CuHg<sub>2</sub>AlTe<sub>3</sub>Se (space group Pc) was studied in DFT (r2SCAN), where its volume equals 29.7 Å^3/atom. Cu substituting for Mg (Cu<sub>Mg</sub>) (site 2 of 2) in Mg<sub>2</sub>SiO<sub>4</sub> (space group P-3m1) (1 of 12 replaced) was studied in hybrid DFT (HSE06), where its calculated maximum bandgap in the neighbourhood of the Fermi energy equals 3.732 eV, its calculated occupied-unoccupied gap equals 3.732 eV, its total magnetic moment per cell equals 1 μB and its largest atomic spin magnetic moment equals 0.762 μB. Experiment gives undoped Mg2SiO4 (forsterite, Pnma) a band gap of 8.7 eV (300 K, normal-incidence specular reflectance). ordered In<sub>0.2</sub>Ga<sub>0.8</sub>P<sub>0.8</sub>As<sub>0.2</sub> (space group R3m) was studied in DFT-PBEsol, where its bulk modulus B equals 77 GPa. Within PBEsol+DMFT, Cu substituting for Fe (Cu<sub>Fe</sub>) (site 3 of 3) in Mn<sub>3</sub>Fe<sub>5</sub> (space group R-3m) (20% Cu-doped) is found to have a highest long-lived on-site d-electron moment in the paramagnetic (PM) phase of 1.083 μB and a largest equal-time local magnetic moment of any d shell of 2.109 μB. B-Ta<sub>2</sub>O<sub>5</sub> (space group C2/c) was studied in hybrid DFT (HSE06), where its lattice parameter along the a axis equals 12.81 angstrom, its unit-cell parameter b equals 4.874 angstrom and its lattice constant c equals 5.539 angstrom. Measurements on it find a = 12.785, b = 4.854, c = 5.528 Å (X-ray powder diffraction, on the paper's own axes). Within DFT-PBEsol, a (1 0 0) slab of LaGaAl<sub>3</sub> (space group I4mm) (8.5 Å thin film) is found to have a mean density of states in a window of roughly ±0.2 eV centred on E<sub>F</sub> of 0.502 states/eV per atom. The (001) surface of AuHf (space group P4/nmm) (6.3 Å film) was studied in DFT (LDA), where its work function Φ equals 3.64 eV. A (1 0 0) slab of Ti<sub>2</sub>Ag (space group I4/mmm) (5.8 Å thin film) was studied in DFT-PBEsol, where its surface energy equals 1.97 J/m².